Within DFT-LDA, ZnCdSSe (Cm) is found to have a computed E_gap of 0.8 eV. Experimentally, Cd0.5Zn0.5S0.5Se0.5 (wurtzite, P63mc) has a band gap of 2.45 eV (film, 300 K, optical transmission).
Within HSE06 hybrid DFT, the Ta-Au compound TaAu2 (I4/mmm) (at the lattice parameters of HfAu2) is found to have a computed E_gap of 0.0 eV.
Within HSE06 hybrid DFT, ordered In0.75Ga0.25P0.75As0.25 (Cm) (+1.2% biaxial strain parallel to (001)) is found to have a computed E_gap of 1.0 eV.
titanite-type CaSi2O5 (C2/c) was studied in r2SCANh, where its computed E_gap equals 6.8 eV.